Simulation summary

With PBE+D3, we obtain for Fe2Ge3 [P-4c2] a cell volume per atom of 13.3 Å³ per atom.

With rev-vdW-DF2, we obtain for diamond-cubic Ge [Fd-3m] a K0 of 61 GPa. In experiments on it, the bulk modulus is 77 GPa (diamond structure, single crystal).

Calculations on lead hexaferrite (PbFe12O19) with LAK yield an E_f of -1.81 eV/atom.

With RPBE, we obtain for rhombohedral NdAlO3 a static dielectric constant of 30.8. Experiment gives NdAlO3 (R-3c) a static permittivity of 22.3 (perovskite, at microwave frequency).

Calculations on B2 IrAl [Pm-3m] with DFT-r2SCAN yield an a-axis length of 2.993 Å. As measured, it has a = 2.988 Å (polycrystal, X-ray diffraction).

With PBE+D3, we obtain for Ba2GaSe4 [P21/c] an E_f of -1.47 eV/atom.

Calculations on Cs2CdGe3S8 [P212121] (on the r2SCAN+rVV10 structure) with B3LYP yield a computed direct gap Eg^dir of 3.70 eV. Experimentally, it has a band gap of 3.38 eV (orthorhombic).

With r²SCAN+rVV10, we obtain for Sn2P2Se6 [P21/c] a computed direct gap Eg^dir of 1.50 eV. Measurements on it find a band gap of 1.73 eV (single crystal).

With LAK, we obtain for Lu5In3 [P63/mcm] a cell volume per atom of 28.1 Å³ per atom.

With OFR2, we obtain for SbAs [R3m] a computed bandgap of 0.00 eV. Experiment gives it a band gap of 0 eV (metallic, no gap).

With DFT-r2SCAN, we obtain for GaMo4S8 [F-43m] a magnetic moment per atom of 0.08 μB per atom.

Calculations on MgCr2O4 [Cmcm] with B3LYP yield an E_f of -2.58 eV/atom. Experiment gives MgCr2O4 (spinel, Fd-3m) a formation enthalpy of -2.6223 eV/atom (298 K).

Calculations on delta-AlO(OH) [Pmn21] with r²SCAN+D3 yield a cell volume per atom of 7.0 Å³ per atom. As measured, it has a volume of 7.05 Å³/atom (diffraction).

Calculations on pyrite FeS2 [Pa-3] with DFT-PBE yield an E_f of -0.52 eV/atom. Measurements on it find a formation enthalpy of -178.2 kJ/mol.

With optB88-vdW, we obtain for Sc5Ge3 [P63/mcm] a cell volume per atom of 20.0 Å³ per atom.

Calculations on TbN [Fm-3m] with PET-OMat, Reuss's bound at 300 K, on a structure that the potential relaxed and DFT didn't yield a K0 of 149 GPa. Measurements on TbN (Fm-3m) find a bulk modulus of 176 GPa (high-pressure X-ray powder diffraction to 43 GPa).

With AM05, Reuss's bound, as under hydrostatic pressure, we obtain for strontianite (SrCO3) a K0 of 56 GPa. When it is measured, the bulk modulus is 64 GPa (Brillouin scattering).

With SCAN, we obtain for L12 LiAl3 a G (polycrystalline average) of 48.5 GPa, an E (polycrystalline average) of 118 GPa, an isotropic Poisson ratio ν of 0.221, an elastic stiffness coefficient c11 of 149 GPa, an elastic stiffness coefficient c12 of 31.5 GPa and an elastic stiffness coefficient c13 of 31.5 GPa.

Calculations on rock-salt CsF with revPBE+D3 yield an a-axis length of 6.153 Å. In experiments on CsF (Fm-3m), a = 6.01 Å (rock-salt, 298 K).

Calculations on KPb2Cl5 [P21/c] with AM05 (remark: it relaxed far from the starting structure) yield an a-axis length of 8.854 Å, a length of lattice vector b of 8.067 Å, a unit cell dimension c of 12.609 Å and a β of 90.19 deg.

With DFT-PBEsol, we obtain for Li2SO4·H2O [P21] a computed direct gap Eg^dir of 5.77 eV.

With BEEF-vdW, we obtain for fluorite-type CoSi2 [Fm-3m] an E_f of -0.39 eV/atom. Measurements on CoSi2 (Fm-3m) find a formation enthalpy of -102.9 kJ/mol.

Calculations on orthorhombic NdGaO3 with BLYP (remark: the highest polar mode's) yield a transverse optical phonon frequency at the Γ point of 520 1/cm.

Calculations on SmCrO3 [Pnma] with MS2 (remark: in its own antiferromagnetic order; 4f moments left out) yield a magnetic moment per atom of 0.00 μB per atom.